Calculated properties

[PBEsol] BaSrIr2Ge6 (space group Amm2): unit-cell parameter a = 6.348 angstrom, cell parameter along the b axis = 6.331 angstrom, cell length c = 10.11 angstrom, ρ = 8.538 g/cc, average nearest-neighbor distance = 2.614 angstrom
[r²SCAN] NiGe (space group P4/nmm, tetragonal), (110) plane strained biaxially by -4.5%: unit-cell parameter a = 3.275 angstrom, cell length c = 4.553 angstrom, ρ = 8.957 g/cc, average nearest-neighbor distance = 2.240 angstrom, minimum distance from Ni to its nearest neighbors = 2.240 angstrom, largest Ni–ligand distance in the first coordination shell = 2.779 angstrom
[r²SCAN] CuAl₃P₂Se₂ (space group P4̄m2, tetragonal): unit-cell parameter a = 3.887 angstrom, cell length c = 11.13 angstrom, ρ = 3.599 g/cc, average nearest-neighbor distance = 2.382 angstrom
[r²SCAN] SrZn₂O₃ (space group Immm, orthorhombic): unit-cell parameter a = 3.329 angstrom, cell parameter along the b axis = 4.269 angstrom, cell length c = 10.46 angstrom, ρ = 5.953 g/cc, average nearest-neighbor distance = 2.108 angstrom
[PBEsol] Co2HfSi2 (space group I4/mmm), at 4 GPa: unit-cell parameter a = 3.665 angstrom, cell length c = 9.469 angstrom, ρ = 9.205 g/cc, average nearest-neighbor distance = 2.328 angstrom, minimum distance from Co to its nearest neighbors = 2.202 angstrom, largest Co–ligand distance in the first coordination shell = 2.202 angstrom
[r²SCAN] CdGaAsSe (space group R3m, rhombohedral): unit-cell parameter a = 4.116 angstrom, cell length c = 20.86 angstrom, ρ = 5.470 g/cc, average nearest-neighbor distance = 2.503 angstrom
[r²SCAN] BiNbO4 (space group Cmc21), -1% biaxial strain in the (001) plane: unit-cell parameter a = 3.876 angstrom, cell parameter along the b axis = 14.95 angstrom, cell length c = 5.691 angstrom, ρ = 7.370 g/cc, average nearest-neighbor distance = 2.010 angstrom, minimum distance from Bi to its nearest neighbors = 2.269 angstrom; vs experimental value: unstrained BiNbO4 (phase not stated): density = 7.297 g/cm³ (from XRD lattice parameters)
[r²SCAN] Mg₃BN₃ (space group P4/mmm, tetragonal), pressurized to 8 GPa: unit-cell parameter a = 3.018 angstrom, cell length c = 7.709 angstrom, ρ = 2.974 g/cc, average nearest-neighbor distance = 1.727 angstrom, minimum distance from Mg to its nearest neighbors = 1.986 angstrom, largest Mg–ligand distance in the first coordination shell = 2.200 angstrom; vs experimental value: Mg3BN3 (tetragonal, high-pressure phase): density = 2.8 g/cm³ (calculated from lattice parameters)
[PBEsol] MgHgS₂ (space group P4̄m2, tetragonal): unit-cell parameter a = 4.113 angstrom, cell length c = 5.653 angstrom, ρ = 5.018 g/cc, average nearest-neighbor distance = 2.472 angstrom, minimum distance from Mg to its nearest neighbors = 2.447 angstrom, largest Mg–ligand distance in the first coordination shell = 2.447 angstrom
[r2SCAN+D3(BJ)] HgSbP (space group Cm, monoclinic), uniaxially strained by -1.6% along [010]: unit-cell parameter a = 6.410 angstrom, cell parameter along the b axis = 3.634 angstrom, cell length c = 7.538 angstrom, ρ = 6.956 g/cc, average nearest-neighbor distance = 2.836 angstrom, minimum distance from Hg to its nearest neighbors = 3.398 angstrom
[r²SCAN] CdZn₇Se₂Te₆ (space group Pmm2, orthorhombic): unit-cell parameter a = 4.286 angstrom, cell parameter along the b axis = 8.584 angstrom, cell length c = 12.09 angstrom, ρ = 5.575 g/cc, average nearest-neighbor distance = 2.596 angstrom, minimum distance from Cd to its nearest neighbors = 2.781 angstrom
[r²SCAN] SrAl4S7 (space group C2/c): unit-cell parameter a = 16.44 angstrom, cell parameter along the b axis = 10.89 angstrom, cell length c = 6.817 angstrom, ρ = 2.382 g/cc, average nearest-neighbor distance = 2.291 angstrom, lattice parameter β (conventional cell) = 106.4 deg
[r²SCAN] delta-WN: unit-cell parameter a = 2.850 angstrom, cell length c = 2.894 angstrom, ρ = 16.13 g/cc, average nearest-neighbor distance = 2.191 angstrom, minimum distance from N to its nearest neighbors = 2.191 angstrom, largest N–ligand distance in the first coordination shell = 2.191 angstrom; vs experimental value: a = 2.893, c = 2.826 Å (simple hexagonal, 298 K), density = 15940 kg/m³ (hexagonal)
[r²SCAN] WIr (space group P4/mmm, tetragonal): unit-cell parameter a = 2.757 angstrom, cell length c = 3.916 angstrom, ρ = 20.98 g/cc, average nearest-neighbor distance = 2.757 angstrom
[r²SCAN] V₆RuCo (space group Pm3̄, cubic): unit-cell parameter a = 4.685 angstrom, ρ = 7.519 g/cc, average nearest-neighbor distance = 2.390 angstrom
[r²SCAN] CoAgTe4 (space group P2/m), at 1.5 GPa: unit-cell parameter a = 5.194 angstrom, cell parameter along the b axis = 3.941 angstrom, cell length c = 7.299 angstrom, ρ = 7.531 g/cc, average nearest-neighbor distance = 2.591 angstrom, minimum distance from Co to its nearest neighbors = 2.543 angstrom
[r²SCAN] Cs₂AgAuTiS₄ (space group C222, orthorhombic), pressurized to 2 GPa: unit-cell parameter a = 5.859 angstrom, cell parameter along the b axis = 13.53 angstrom, cell length c = 5.962 angstrom, ρ = 5.249 g/cc, average nearest-neighbor distance = 2.597 angstrom, minimum distance from Ag to its nearest neighbors = 2.534 angstrom
[r2SCAN+D3(BJ)] Cr₂S₃Se (space group P3m1, trigonal), pressurized to 8 GPa: unit-cell parameter a = 3.026 angstrom, cell length c = 11.29 angstrom, ρ = 5.179 g/cc, average nearest-neighbor distance = 2.273 angstrom, minimum distance from Cr to its nearest neighbors = 2.245 angstrom, largest Cr–ligand distance in the first coordination shell = 2.370 angstrom
[r2SCAN+D3(BJ)] ZrS₂ (space group R3̄m, rhombohedral), (0001) plane strained biaxially by -2%: unit-cell parameter a = 3.599 angstrom, cell length c = 35.74 angstrom, ρ = 3.860 g/cc, average nearest-neighbor distance = 2.547 angstrom, minimum distance from Zr to its nearest neighbors = 2.547 angstrom, largest Zr–ligand distance in the first coordination shell = 2.547 angstrom; vs experimental value: unstrained ZrS2 (P-3m1): density = 3.78 g/cm³
[r²SCAN] Si₂CGe (space group Pmn2₁, orthorhombic), uniaxially strained by +2.4% along [010]: unit-cell parameter a = 3.318 angstrom, cell parameter along the b axis = 6.435 angstrom, cell length c = 5.591 angstrom, ρ = 3.917 g/cc, average nearest-neighbor distance = 2.036 angstrom, minimum distance from Si to its nearest neighbors = 1.931 angstrom
[r2SCAN+D3(BJ)] gamma-InSe, pressurized to 3 GPa: unit-cell parameter a = 3.945 angstrom, cell length c = 24.20 angstrom, ρ = 5.919 g/cc, average nearest-neighbor distance = 2.613 angstrom, minimum distance from Se to its nearest neighbors = 2.613 angstrom, largest Se–ligand distance in the first coordination shell = 2.614 angstrom; vs experimental value: InSe (rhombohedral, R3m) at ambient pressure: density = 5.59 g/cm³; InSe (γ, R3m) at ambient pressure: a = 4.001 Å (single crystal)
[r²SCAN] TaRhNi₄ (space group F4̄3m, cubic): unit-cell parameter a = 6.587 angstrom, ρ = 12.05 g/cc, average nearest-neighbor distance = 2.455 angstrom, minimum distance from Rh to its nearest neighbors = 2.730 angstrom, largest Rh–ligand distance in the first coordination shell = 2.852 angstrom
[PBEsol] rhombohedral GeSe: unit-cell parameter a = 3.918 angstrom, cell length c = 9.893 angstrom, ρ = 5.742 g/cc, average nearest-neighbor distance = 2.661 angstrom, mean interatomic distance between selenium and its 6 nearest neighbouring atoms = 2.806 angstrom; vs experimental value: c = 10.01 Å (powder XRD); GeSe (Pnma): density = 5.6 g/cm³
[r²SCAN] LiCa₂PSe (space group P4/mmm, tetragonal): unit-cell parameter a = 5.414 angstrom, cell length c = 4.469 angstrom, ρ = 2.497 g/cc, average nearest-neighbor distance = 2.679 angstrom, mean interatomic distance between phosphorus and its 2 nearest neighbouring atoms = 2.235 angstrom
[r²SCAN] ScPd₅As (space group P4/mmm, tetragonal): unit-cell parameter a = 4.007 angstrom, cell length c = 6.984 angstrom, ρ = 9.655 g/cc, average nearest-neighbor distance = 2.597 angstrom
[r²SCAN] Ga2NAs (space group R3m), at 12 GPa: unit-cell parameter a = 3.465 angstrom, cell length c = 17.52 angstrom, ρ = 6.245 g/cc, average nearest-neighbor distance = 2.038 angstrom, minimum distance from As to its nearest neighbors = 2.274 angstrom, largest As–ligand distance in the first coordination shell = 2.360 angstrom
[r2SCAN+rVV10] TiPtTe₄ (space group P3̄m1, trigonal): unit-cell parameter a = 3.935 angstrom, cell length c = 11.95 angstrom, ρ = 7.810 g/cc, average nearest-neighbor distance = 2.734 angstrom
[r²SCAN] K₂HfF₄BrCl (space group Cm, monoclinic), pressurized to 1.5 GPa: unit-cell parameter a = 12.03 angstrom, cell parameter along the b axis = 6.043 angstrom, cell length c = 4.979 angstrom, ρ = 4.121 g/cc, average nearest-neighbor distance = 2.267 angstrom, minimum distance from K to its nearest neighbors = 2.675 angstrom
[r²SCAN] TlInS (space group Cmcm, orthorhombic): unit-cell parameter a = 3.963 angstrom, cell parameter along the b axis = 13.91 angstrom, cell length c = 6.202 angstrom, ρ = 6.824 g/cc, average nearest-neighbor distance = 2.768 angstrom, minimum distance from S to its nearest neighbors = 2.596 angstrom
[r²SCAN] PbO (space group Imm2, orthorhombic), (001) plane strained biaxially by +0.8%: unit-cell parameter a = 3.601 angstrom, cell parameter along the b axis = 13.98 angstrom, cell length c = 4.785 angstrom, ρ = 9.235 g/cc, average nearest-neighbor distance = 2.275 angstrom, minimum distance from Pb to its nearest neighbors = 2.250 angstrom; vs experimental value: unstrained PbO (red, P4/nmm): density = 9350 kg/m³ (298 K)
[r²SCAN] NiPb₄ (space group Fmmm, orthorhombic): unit-cell parameter a = 6.506 angstrom, cell parameter along the b axis = 6.514 angstrom, cell length c = 12.98 angstrom, ρ = 10.72 g/cc, average nearest-neighbor distance = 2.814 angstrom, mean interatomic distance between lead and its 8 nearest neighbouring atoms = 3.142 angstrom
[r²SCAN] ZrTi3Si4 (space group Cm), -1% uniaxial strain along [100]: unit-cell parameter a = 7.111 angstrom, cell parameter along the b axis = 7.308 angstrom, cell length c = 5.087 angstrom, ρ = 4.656 g/cc, average nearest-neighbor distance = 2.492 angstrom, minimum distance from Zr to its nearest neighbors = 2.622 angstrom